DFT results

AcGaSi in Cmcm by DFT (r2SCAN) -> formation enthalpy -0.70 eV/atom
GdMnSi in P4/nmm by DFT (r2SCAN) -> formation enthalpy -0.65 eV/atom
Ca3BiBr3 in Pm-3m by r2SCAN+rVV10 -> formation enthalpy -1.86 eV/atom
NbReO6 in R3 by r2SCAN+rVV10 -> formation enthalpy -2.19 eV/atom
GdOCl in P4/nmm by DFT (r2SCAN) -> formation enthalpy -3.38 eV/atom; vs measured: formation enthalpy = -994.6 kJ/mol, or -3.436 eV/atom (powder, 298 K, oxide melt drop solution calorimetry)
Hf2N2Te in I4/mmm by r2SCAN+rVV10 -> formation enthalpy -1.59 eV/atom
CaTeO3 in R-3 by HSE06+D3 -> formation enthalpy -1.98 eV/atom; vs measured: CaTeO3 (phase not stated): formation enthalpy = -1123 kJ/mol
Rb2Pt in Fm-3m by rev-vdW-DF2 -> formation enthalpy 0.01 eV/atom
ZnPdSb2F16 in P-1 by r2SCAN+rVV10 -> formation enthalpy -2.22 eV/atom
K2Cu9S6 in Pm by DFT (r2SCAN) -> formation enthalpy -0.46 eV/atom
Cd2(SO4)(OH)2 in C2/c by DFT (r2SCAN) -> formation enthalpy -1.40 eV/atom
Li2MoN2 in P63/mmc by DFT (r2SCAN) -> formation enthalpy -0.80 eV/atom
La2Pt2O7 in Fd-3m by DFT (LDA) -> formation enthalpy -2.25 eV/atom
PdTa2S6 in C2/m by r2SCAN+rVV10 -> formation enthalpy -0.98 eV/atom
BiTaO4 in P-1 by DFT (r2SCAN) -> formation enthalpy -2.42 eV/atom
LaZrN2 in P4/nmm by DFT (r2SCAN) -> formation enthalpy -1.62 eV/atom
monoclinic Li2TiO3 by DFT (r2SCAN) -> formation enthalpy -2.87 eV/atom; vs measured: formation enthalpy = -1671 kJ/mol, or -2.886 eV/atom (298.15 K, National Bureau of Standards selected value)
Li2CO3 in P63/mcm by DFT (r2SCAN) -> formation enthalpy -1.98 eV/atom; vs measured: Li2CO3 (C2/c): formation enthalpy = -1215 kJ/mol (298 K)
Cs2BaMg2(CO3)4 in P-3m1 by HSE06+D3 -> formation enthalpy -2.12 eV/atom
Ba2Mn2O5 in Pbam by r2SCAN+U -> formation enthalpy -2.54 eV/atom
Cr5Ge3 in I4/mcm by DFT (r2SCAN) -> formation enthalpy -0.01 eV/atom
Ti4NbGe3 in P-31m by DFT (r2SCAN) -> formation enthalpy -0.71 eV/atom
NaHf3Pd5 in P4/nmm by r2SCAN+rVV10 -> formation enthalpy -0.66 eV/atom
rock-salt VH by r2SCAN+rVV10 -> formation enthalpy -0.21 eV/atom